DFT results

Nb2VB4 (space group Immm, No. 71) / HSEsol / calculated band gap: 0.00 eV
Ru2GaAl (space group P4/mmm) / vdW-DF-cx / volume: 13.4 Å³ per atom
Ga2TeSSe (space group Cc, No. 9) / LAK (remark: doubtful: it includes the strain energy of another functional's geometry) / formation energy: -0.65 eV per atom
TiSi2C3 (space group P3m1, No. 156) / DFT (r2SCAN) / volume: 11.2 Å³ per atom
CdZrSeO6 (space group P312, No. 149), lattice fixed to that of CdTiSeO6 / LDA+U / lowest optical phonon at the zone centre (negative if imaginary): -110.2 cm⁻¹
V10InGa (space group C2/m, No. 12), -2% equibiaxial strain in (100) / DFT (r2SCAN) / volume: 13.6 Å³ per atom
WMoGa (space group I4mm, No. 107) / vdW-DF3-opt2 / formation energy: 0.04 eV per atom
SnGe2Si5 (space group P-42m, No. 111), +1% strain applied along the [001] axis / r2SCAN0 / calculated band gap: 1.47 eV
Nb2FePtSn2 (space group I-42d, No. 122), -3% equibiaxial strain in (100) / hybrid DFT (HSE06) (remark: without LO-TO splitting) / highest zone-center phonon frequency: 296 cm⁻¹
beta-BeO, +4.5% equibiaxial strain in (110) / AM05 (remark: without LO-TO splitting) / highest zone-center phonon frequency: 908 cm⁻¹ [experimental value: unstrained BeO (bromellite, P63mc): highest zone-centre phonon = 1097 cm⁻¹ (Raman)]
Y2CuAu (space group Fm-3m, No. 225) / DFT (PBEsol) / density of states within about 0.2 eV of the Fermi level: 0.563 states/eV per atom / mean Fermi velocity: 4.340 10⁵ m/s
Ba2AlBiO6 (space group Fm-3m, No. 225) / DFT (r2SCAN) / volume: 13.4 Å³ per atom
CuAlTe2 (space group Pm), at 2 GPa / HSE06+D3 (remark: doubtful; without LO-TO splitting) / highest zone-center phonon frequency: 363 cm⁻¹
HgSiF6 (space group R-3, No. 148) / DD-r2SCANH / calculated band gap: 8.45 eV
Ga4PAs3 (space group P-4m2, No. 115) / DFT (PBEsol) / bulk modulus: 73 GPa
KCuSe (space group P63/mmc, No. 194) / r2SCAN+D4 / volume: 23.7 Å³ per atom [experimental value: volume = 24.06 Å³/atom (diffraction)]
Ti2Ge (space group P63/mmc, No. 194) / DFT (PBEsol) / formation energy: -0.64 eV per atom
CsTl2I3 (space group P-3m1), on the lattice of CsK2I3 / DFT (LDA) (remark: without LO-TO splitting) / highest zone-center phonon frequency: 92 cm⁻¹
Ba2InO3F (space group P4/nmm, No. 129) / DFT (r2SCAN) (remark: without LO-TO splitting) / highest zone-center phonon frequency: 583 cm⁻¹
Sn2Pb2CGe3 (space group Pmm2, No. 25) / PET-OMat-S (machine-learned potential) / volume: 27.8 Å³ per atom
Hg2Cd2S3Se (space group P3m1, No. 156) / PET-OMat-S (machine-learned potential) / lowest optical phonon at the zone centre (negative if imaginary): 23.05 cm⁻¹ / mean lattice thermal conductivity at 300 K: 1.650 W/(m K) / lattice thermal conductivity across the c axis at 300 K: 1.801 W/(m K) / lattice thermal conductivity along the c axis at 300 K: 1.346 W/(m K) / mean lattice thermal conductivity at 300 K with a single isotope of each element: 1.664 W/(m K)
Sn3S (space group R-3c, No. 167) / r2SCAN+rVV10 (remark: doubtful: it includes the strain energy of another functional's geometry) / formation energy: 0.03 eV per atom
Hg4SeTe3 (space group Pmm2, No. 25) / DFT (PBEsol) / shear modulus (Hill average): 13.91 GPa / Young's modulus (Hill average): 37.74 GPa / Poisson's ratio (Hill average): 0.357 / longitudinal speed of sound in a polycrystal: 2.803 km/s / transverse speed of sound in a polycrystal: 1.323 km/s / elastic Debye temperature: 138.2 K
SrMg2Hf2O7 (space group I4/mmm) / DFT (PBEsol) / hole mass (harmonic mean over directions): 1.633 m_e / shear modulus (Hill average): 91.18 GPa / Young's modulus (Hill average): 229.3 GPa / Poisson's ratio (Hill average): 0.258 / longitudinal speed of sound in a polycrystal: 6.420 km/s / transverse speed of sound in a polycrystal: 3.669 km/s